First-principles data

According to PBE+D3(BJ)-ATM, cristobalite-like BO₄P (remark: without LO-TO splitting) has a highest Γ-point phonon frequency of 1083 cm-1.

At the MACE-MPA-0 (machine-learned potential) level, BaHfO₉Si₃ (P6̄c2, #188) shows a V/N of 14.7 Å^3/atom. Measurements on it find a volume of 14.20 Å³/atom (diffraction).

At the GGA-PBE level, CdHgSeTe (R3m, #160) (ε_biax = +3% in the (0001) plane, all other strains zero) shows an average nearest-neighbor distance of 2.801 Å, a shortest Se–neighbor distance in the first coordination shell of 2.753 Å and a maximum first-shell bond length around selenium of 2.812 Å.

According to MACE-MPA-0 (machine-learned potential), N₂ScY (I4₁/amd, #141) has a V/N of 13.2 Å^3/atom.

At the GGA-PBEsol level, Ca₂O₄Ru (Cmce, #64) (uniaxial [010] strain of +0.75%) shows an a of 12.43 Å, a length of lattice vector b of 5.275 Å, a unit-cell parameter c of 5.216 Å, a density of 4.761 g/cm^3, an average nearest-neighbor distance of 2.053 Å and a shortest O–neighbor distance in the first coordination shell of 1.917 Å.

According to HSE, ZnPbPAs (P3m1) has a calculated energy gap of 0.00 eV.

At the MACE-MPA-0 (machine-learned potential) level, hcp Cu (P6₃/mmc, #194) (under biaxial strain of +3% in the (112̄0) plane) shows a total energy per atom referenced to zero strain of 13.89 meV atom⁻¹ and a mean in-plane stress (negative in compression) of 6.125 GPa.

According to r²SCAN, InN₄Sc₂Y (Pmm2, #25) (ε_biax = +2% in the (001) plane, all other strains zero) has an effective mass of electrons of 0.32 m_0.

At the GGA-PBEsol level, Co₃Fe₂Ga (P4/mmm, #123) (under biaxial strain of -1.5% in the (100) plane) (remark: doubtful) shows a total energy per atom referenced to zero strain of 3.834 meV atom⁻¹.

At the PET-OMAD-S+D3(BJ) (machine-learned potential) level, S₂W (P6₃/mmc, #194) (uniaxial [112̄0] strain of +1%) shows a total energy per atom referenced to zero strain of 1.189 meV atom⁻¹ and a tension-positive uniaxial stress of 2.326 GPa.

According to DFT-LDA, Fe₃NiPdPt (P3m1, #156) (fixed Fe₃CoPtNi cell) has a spin polarisation near the Fermi level of -10.47 % and a highest spin moment of any atom of 2.584 Bohr magnetons.

According to r²SCAN, TaRu2Al (P4/mmm) (+5.4% shear strain between [100] and [001]) has a min. optical phonon freq. at Γ (imag. as negative) of 141.4 cm-1.